DFT results

PET-OMAD-S (machine-learned potential) gives AgSnSb (F-43m) a second-order elastic constant C11 of 84.35 GPa, a second-order elastic constant C12 of 69.78 GPa and a second-order elastic constant C44 of -4.89 GPa.

SevenNet-l3i5 (machine-learned potential) gives RbYSe2 (R-3m) a volume per atom of 31.4 Å³/atom.

HSE12 gives AlCuMn (P4/nmm) a calculated energy gap of 0.00 eV.

GGA-PBEsol predicts that PdPtNi2V2 (Pmm2) has a lowest optical phonon frequency at Γ (imaginary shown as negative) of 80.23 cm-1.

HSE06 hybrid DFT gives WSTe (F-43m) a calculated energy gap of 0.00 eV.

GGA-PBEsol gives CuYTe2O8 (P-1) (keeping the YCuW2O8 lattice) a calculated energy gap of 0.00 eV.

r2SCAN meta-GGA gives TiSi3C4 (P-4m2) an a-axis lattice constant of 3.131 angstrom, a lattice parameter c of 8.992 angstrom, a theoretical density of 3.393 g/cm³ and a mean nearest-neighbour distance of 1.908 angstrom.

r2SCAN+rVV10 predicts that A15 AuNb3 has a formation energy per atom of -0.14 eV per atom.

r2SCAN meta-GGA gives AlTa3C2 MAX phase (under uniaxial strain of +1% in the [0001] direction) (remark: without LO-TO splitting) a top zone-centre optical mode of 693 cm-1.

HSE12s+SOC gives Al3WTi2 (P2/m) a DOS within ~0.4 eV of E_F of 0.506 states/eV per atom.

Experiment gives unstrained RuO2 (P42/mnm) a volume of 10.46 Å³/atom (diffraction). HSE12s gives rutile RuO2 (under uniaxial strain of +1% in the [100] direction) a volume per atom of 10.1 Å³/atom.

rVV10 predicts that PdSiS3 (C2/m) has a volume per atom of 21.2 Å³/atom.

rVV10 predicts that Hf3SSe5 (R3) has a formation energy per atom of -1.35 eV per atom.

MACE-MPA-0 (machine-learned potential) predicts that PdPtScY (F-43m) has a longitudinal wave velocity of the polycrystalline aggregate of 3.825 km s⁻¹, a transverse acoustic velocity v_T in polycrystalline form of 1.549 km s⁻¹ and a Debye temperature Θ_D from the average sound velocity of 192.9 K.

rVV10 predicts that SnGeC (P3m1) has a formation energy per atom of 1.05 eV per atom.

ωB97X gives GeSi5C6 (P3m1) a calculated direct gap E_g,dir of 9.243 eV.

GGA-PBEsol predicts that Ta3MgB8 (P6/mmm) has an a-axis lattice constant of 3.069 angstrom, a lattice parameter c of 13.49 angstrom, a theoretical density of 9.864 g/cm³ and a mean nearest-neighbour distance of 1.991 angstrom.

In the lab, unstrained ZrO2 (tetragonal, P42/nmc) shows a highest zone-centre phonon of 648 cm⁻¹ (powder, Raman spectroscopy). GGA-PBEsol predicts that ZrO2 (P42/nmc) (under uniaxial strain of -1% in the [001] direction) (remark: without LO-TO splitting) has a top zone-centre optical mode of 651 cm-1.

PBEsol+DMFT gives Ti2AlN (P63/mmc) (-2% uniaxial strain along [1-100]) a long-time d-shell moment in the paramagnet (maximum over sites) of 0.109 Bohr magnetons, a largest instantaneous d-shell moment m_inst of 1.552 Bohr magnetons and a m*/m_band of 1.160.

DSH gives InB4N5 (Imm2) a calculated direct gap E_g,dir of 4.133 eV.

WC predicts that Ba2Mg2SeS3 (Pmm2) (-1% uniaxial strain along [001]) has a calculated direct gap E_g,dir of 2.091 eV.

r2SCAN meta-GGA predicts that AuAlS2 (R-3m) has a volume per atom of 19.4 Å³/atom.

HSE06 hybrid DFT predicts that PbHgCu2S4 (I-42m) (at 3 GPa) has a lowest optical phonon frequency at Γ (imaginary shown as negative) of 43.00 cm-1.

r2SCAN+rVV10 predicts that PdNiCo4Y6 (I4/mmm) (under uniaxial strain of -1.2% in the [100] direction) has a net spin moment of 0.19 μB/atom.